- CaRuO₄ (space group I4₁/a), +0.5% (001) biaxial strain: DFT-PBEsol V/N 12.7 A^3/atom
- Bi2O2Te (space group I4/mmm), +3% uniaxial strain along [001]: DFT-PBEsol V/N 20.2 A^3/atom
- NbSnO4 (space group P213): DFT-HSE06 V/N 15.0 A^3/atom
- BeCd₄S₅ (space group I4̄): MACE-MPA-0 (machine-learned potential) V/N 23.2 A^3/atom
- 2H-WSe₂ (space group P6₃/mmc): DFT (LDA) V/N 19.5 A^3/atom; vs measured: volume = 20.26 Å³/atom (diffraction)
- YSc₂AlN₄ (space group R3̄m), external pressure of 6 GPa: DFT (LDA) V/N 10.7 A^3/atom
- HfSe (space group P6₃/mmc): DFT-r2SCAN V/N 19.2 A^3/atom
- Na2Ga2SSe3 (space group C2): DFT-HSE06 V/N 25.8 A^3/atom
- Zr2CTe (space group P63/mmc): DFT-PBEsol V/N 17.6 A^3/atom
- Y10CuAu (space group I4/mmm): DFT-r2SCAN V/N 29.8 A^3/atom
- YIr₂Sn (space group I4/mmm): r²SCAN+rVV10 V/N 18.0 A^3/atom
- Pd₈Zn (space group I4/mmm): DFT-HSE06 V/N 14.8 A^3/atom
- Li2AgGa3O6 (space group C2/m): DFT-HSE06 V/N 11.2 A^3/atom
- TaCoRh (space group C2/m): PET-OMat-S (machine-learned potential) V/N 14.1 A^3/atom
- WO₂ (space group R3m): DFT (LDA) V/N 10.9 A^3/atom; vs measured: WO2 (P21/c): volume = 11.09 Å³/atom (diffraction)
- Pb₂SiC (space group P3m1): DFT-HSE06 V/N 21.1 A^3/atom
- Ti₃Ir₂CuGa₂Al (space group Amm2): SOGGA11 V/N 15.4 A^3/atom
- PbN₃Cl (space group P2₁/m): SevenNet-l3i5 (machine-learned potential) (remark: doubtful: it relaxed to a cell whose proportions differ from the given one's by over 8%) V/N 18.4 A^3/atom
- InS (space group Pnnm), +1% (001) biaxial strain: PBEsol+D3 (remark: doubtful: it relaxed to a cell whose proportions differ from the given one's by over 8%) V/N 22.5 A^3/atom; vs measured: unstrained InS (Pnnm): volume = 23.29 Å³/atom (diffraction)
- Mg₂InN (space group R3̄m): DFT-PBEsol V/N 16.8 A^3/atom
- MgZr₃ (space group Fmmm): vdW-DF2 V/N 23.5 A^3/atom
- Sb2S2Se (space group R-3m), -1.5% biaxial strain in the (0001) plane: r²SCAN+D3(BJ) V/N 24.8 A^3/atom
- IrRhPt₄Al₆ (space group I4/mmm): DFT-HSE06 V/N 14.1 A^3/atom
- Sc₃Pd₂Ni (space group P4/mmm), uniaxial strain ∥ [110]: -3%: OFR2 V/N 16.7 A^3/atom